Calculated properties

At the r²SCAN+rVV10 level, Hf2TaS5Te [P3m1] shows a density of states within about 0.2 eV of the Fermi energy of 0.346 states/eV per atom, a modulus of rigidity (Hill average) of 24.68 GPa, a Hill Young's modulus EH of 60.64 GPa, a second-order elastic constant C11 of 125.1 GPa, a second-order elastic constant C12 of 27.99 GPa and a second-order elastic constant C13 of 10.87 GPa.
According to DFT (r2SCAN), MoPt3 [Pmmm] has a density of states within about 0.2 eV of the Fermi energy of 0.666 states/eV per atom, a mean Fermi velocity ⟨vF⟩ of 5.693 10⁵ m/s, a modulus of rigidity (Hill average) of 131.9 GPa, a Hill Young's modulus EH of 343.0 GPa, an energy per atom referenced to the Pmmn structure of 27.36 meV atom⁻¹ and a VRH Poisson's ratio of 0.300.
At the optB88-vdW level, RhCo2Pt2Al5 [P4/mmm] shows a density of states within about 0.2 eV of the Fermi energy of 0.415 states/eV per atom, a spin polarization around the Fermi energy of 21.20 % and a maximum atom-resolved spin moment of 0.404 Bohr magnetons.
At the LAK level, NiAuSn8 [C222] (-3% equibiaxial strain in (001)) shows a density of states within about 0.2 eV of the Fermi energy of 0.355 states/eV per atom.
At the DFT-PBEsol level, MnNiSn [P6_3/mmc] shows a density of states within about 0.2 eV of the Fermi energy of 0.695 states/eV per atom, a spin polarization around the Fermi energy of -35.22 %, a maximum atom-resolved spin moment of 3.127 Bohr magnetons, a MCA energy (positive for easy-axis anisotropy) of 0.040 meV atom⁻¹, a volumetric magnetocrystalline anisotropy Kmc (positive for easy axis, negative for easy plane) of 0.440 MJ/m³ and an orbital magnetic moment of the most magnetic element of 0.012 Bohr magnetons.
At the DFT-PBEsol level, Hf2Ir3CuSi4 [P-4m2] shows a density of states within about 0.2 eV of the Fermi energy of 0.575 states/eV per atom, a modulus of rigidity (Hill average) of 43.48 GPa, a Hill Young's modulus EH of 121.8 GPa, a second-order elastic constant C11 of 225.9 GPa, a second-order elastic constant C12 of 176.0 GPa and a second-order elastic constant C13 of 196.7 GPa.
According to hybrid DFT (HSE06), Hf2Ni2Au [P4/mbm] (-2% biaxial strain in the (100) plane) has a density of states within about 0.2 eV of the Fermi energy of 0.329 states/eV per atom, a strain energy of 13.47 meV atom⁻¹ and an average in-plane stress (σxx + σyy)/2 (tensile > 0) of -6.978 GPa.
At the DFT-PBEsol level, MnO2 [Pnnm] shows a density of states within about 0.2 eV of the Fermi energy of 0.244 states/eV per atom and a maximum atom-resolved spin moment of 2.423 Bohr magnetons. As measured, MnO2 (rutile, P42/mnm) has an ordered moment of 2.34 μB (for Mn, neutron scattering).
At the HISS level, MoAu5 [P-62m] shows a density of states within about 0.2 eV of the Fermi energy of 0.362 states/eV per atom, a spin polarization around the Fermi energy of 7.45 % and a maximum atom-resolved spin moment of 1.558 Bohr magnetons.
According to DFT-PBEsol, Fe2CoMn3Ni2 [R3m] (remark: doubtful) has a density of states within about 0.2 eV of the Fermi energy of 1.269 states/eV per atom, a spin polarization around the Fermi energy of -7.72 % and a maximum atom-resolved spin moment of 1.411 Bohr magnetons.
According to BLYP, Ni5PdSi3 [Amm2] has a density of states within about 0.2 eV of the Fermi energy of 0.285 states/eV per atom.
According to DFT-PBEsol, Mn4Co3Ni [I4/mmm] has a density of states within about 0.2 eV of the Fermi energy of 0.868 states/eV per atom, a spin polarization around the Fermi energy of 61.53 %, a maximum atom-resolved spin moment of 2.986 Bohr magnetons, a MCA energy (positive for easy-axis anisotropy) of 0.000 meV atom⁻¹, a volumetric magnetocrystalline anisotropy Kmc (positive for easy axis, negative for easy plane) of -0.003 MJ/m³ and an orbital magnetic moment of the most magnetic element of 0.011 Bohr magnetons.